NbGa (Cmcm), -1.5% biaxial strain in the (010) plane | HSE06 (remark: without LO-TO splitting) | highest optical phonon frequency at Γ: 317 cm-1
TiV2CN2 (I4mm) | PET-OMAD-S (machine-learned potential) | softest optical mode frequency at q = 0 (negative if unstable): 189.0 cm-1
LaSc2F3At6 (Cm) | rVV10 (remark: doubtful) | m_e*: 0.91 m0
SrCaAgAs (F-43m) | MACE-MPA-0 (machine-learned potential) | volume: 27 Å³ per atom
chalcopyrite AgInS2 (I-42d), +2% uniaxial strain along [100], other dimensions held | HSE06 | average distance from each atom to its closest neighbor: 2.516 Å | shortest center-to-vertex distance in the S coordination polyhedron: 2.486 Å | longest S bond length in the first coordination shell: 2.606 Å
HfZrGe2As2 (P4mm) | MACE-MPA-0 (machine-learned potential) | elastic stiffness c44: 33.64 GPa | VRH Poisson's ratio: 0.282 | longitudinal acoustic velocity (polycrystalline average): 4.749 km s⁻¹ | transverse sound velocity v_t of the polycrystalline aggregate: 2.619 km s⁻¹ | Debye temperature from elastic wave velocities: 328.4 K
zinc-blende SiGe (F-43m), at 4.5 GPa | LDA | bulk modulus: 104 GPa
B1 rubidium chloride | LDA | volume: 32 Å³ per atom; vs lab value: volume 35.60 Å³/atom (diffraction)
MgCaZn3O5 (Imm2) | PBEsol | volume: 13 Å³ per atom
Hf4O (Pm-3m) | MACE-MPA-0 (machine-learned potential) | softest optical mode frequency at q = 0 (negative if unstable): 79.96 cm-1
Y6Co4NiPd (I4/mmm), +2.4% uniaxial strain along [100], other dimensions held | HISS | DOS within ~0.4 eV of E_F: 0.472 states/eV per atom | spin polarization near the Fermi level: 12.57 % | largest local magnetic moment (spin contribution): 1.652 μB | elastic strain energy: 4.861 meV per atom | uniaxial stress (tension positive): 2.913 GPa
β-Cu2HgI4 (I-42m), +3% uniaxial strain along [001], other dimensions held | LAK | calculated minimum direct band gap: 1.014 eV; vs lab value: Cu2HgI4 (I-42m): band gap 1.96 eV (film, optical measurement)
Sr2PtPd3 (R-3m), -1.6% biaxial strain in the (10-10) plane | r2SCAN | DOS within ~0.2 eV of E_F: 0.442 states/eV per atom | elastic strain energy: 5.464 meV per atom | average in-plane stress (σ_xx + σ_yy)/2 (tensile > 0): -2.759 GPa
LaScO2Te (I4mm) | r2SCAN | directional harmonic mean hole mass ⟨1/m_h*⟩⁻¹: 0.515 m0
TaRhCu2 (I-4m2) | MS1 | formation energy: -0.2 eV atom⁻¹
La3SbBi2 (Immm) | PBEsol | calculated bandgap energy: 0.0 eV
CaMg3Te4 (P-43m) | HSE06 (remark: doubtful: it includes the strain energy of another functional's geometry) | MgTe–CaTe mixing energy (F-43m endmembers as reference): 22.35 meV per atom
Ta3CrRu4 (Im-3m) | PBEsol | elastic stiffness c44: 127.3 GPa | largest local magnetic moment (spin contribution): 2.965 μB | VRH Poisson's ratio: 0.367 | longitudinal acoustic velocity (polycrystalline average): 5.141 km s⁻¹ | transverse sound velocity v_t of the polycrystalline aggregate: 2.359 km s⁻¹ | Debye temperature from elastic wave velocities: 321.4 K
InMnGaF6 (P312) | PBEsol | softest optical mode frequency at q = 0 (negative if unstable): 55.22 cm-1
Be3Zn2Se5 (R3m), on the lattice of Be3Zn2S5 | r2SCAN+rVV10 | calculated bandgap energy: 2.0 eV
NiCuAs (P4/nmm) | r2SCAN | DOS within ~0.2 eV of E_F: 0.644 states/eV per atom | isotropically averaged Drude plasma energy: 5.548 eV | Drude plasma frequency for light polarized in the basal plane: 5.676 eV | bare c-axis plasma frequency ω_p,c: 5.283 eV | directionally averaged resistivity–mean free path product: 8.278 10⁻¹⁶ Ω m² | ρλ perpendicular to the c-axis: 7.852 10⁻¹⁶ Ω m²
InAl2P2Sb (I-4m2) | BEEF-vdW | elastic stiffness c13: 45.02 GPa | elastic stiffness c33: 93.66 GPa | elastic stiffness c44: 44.77 GPa | VRH Poisson's ratio: 0.259 | H_V (empirical estimate): 5.309 GPa | longitudinal acoustic velocity (polycrystalline average): 5.339 km s⁻¹
Y6WO12 (R-3) | r2SCAN | softest optical mode frequency at q = 0 (negative if unstable): 113.1 cm-1
YInS3 (R3c) | SevenNet-0 (machine-learned potential) | elastic stiffness c44: 17.14 GPa | maximum zone-centre phonon frequency ω_max of the modelled cell: 304.4 cm-1 | VRH Poisson's ratio: 0.381 | longitudinal acoustic velocity (polycrystalline average): 4.781 km s⁻¹ | transverse sound velocity v_t of the polycrystalline aggregate: 2.095 km s⁻¹ | Debye temperature from elastic wave velocities: 242.9 K